Simulation summary

## ordered WS0.5Se1.5 (Pmm2, orthorhombic), neutral W vacancy defect (site 3 of 4), 24-atom cell, μ_i = μ_i(pure element)
LDA results
remark: doubtful: it includes the strain energy of another functional's geometry
formation energy: 5.59 eV

## ordered Cd0.5Zn0.5Te (P1, triclinic), neutral Cd vacancy defect (site 4 of 4), 32-atom cell, μ_i = μ_i(pure element)
r2SCAN+D4 results
remark: doubtful: it includes the strain energy of another functional's geometry
formation energy: 2.87 eV

## Rh2PdSn (I4/mmm, tetragonal), (100) slab, 8.1 Å thick
r2SCAN+rVV10 results
remark: doubtful: it includes the strain energy of another functional's geometry
surface energy: 2.00 J/m2

## CaPd2PAs (I4mm), Si substituting for As, 1 in 9
AM05 results
density of states within about 0.4 eV of the Fermi level: 0.400 states/eV per atom

## Ca2H3Br (P-3m1, trigonal)
r2SCAN results
lattice constant a: 3.899 Å
lattice constant c: 6.860 Å
density: 2.998 g/cm³
mean distance to the nearest neighbour: 2.442 Å
mean distance from Br to its 14 nearest neighbours: 3.239 Å
experiment: a = 3.914, c = 6.97 Å (cell quoted from ICSD entry 420928)

## V3Mo2 (R-3m, rhombohedral), neutral vanadium antisite on the Mo site, molybdenum-rich, 35 atoms/cell
r2SCAN results
formation energy: 0.53 eV

## BeZn2STe2 (P63mc), (10-10) surface, 3.5 Å film
r2SCAN results
ionization potential: 5.43 eV

## B4C (boron carbide) (Cm, monoclinic), As-for-C substitution (site 1 of 3), 1 out of 12
r2SCAN results
lattice constant a: 8.803 Å
lattice constant b: 5.628 Å
lattice constant c: 5.186 Å
mean distance from the doped site to its 6 nearest neighbours: 2.032 Å
change in volume per atom: 3.176 %

## YSc2N3 (P21/m, monoclinic), (100) slab, 11.3 Å thick
LDA results
remark: doubtful: it includes the strain energy of another functional's geometry
surface energy: 3.05 J/m2

## ordered AgCd2In0.5Ga0.5Se4 (Amm2, orthorhombic)
PET-OMat-S (machine-learned potential) results
volume: 28.6 Å³/atom

## tetragonal thallium monosulfide (I4/mcm, tetragonal)
HSE06 results
calculated band gap: 1.31 eV
experiment: band gap 0.94 eV (thermal gap from electrical transport)

## Mg7Sc7P2Se12 (P1), middle pair
MACE-MPA-0 (machine-learned potential) results
interaction energy of the pair (negative for attraction): 0.131 eV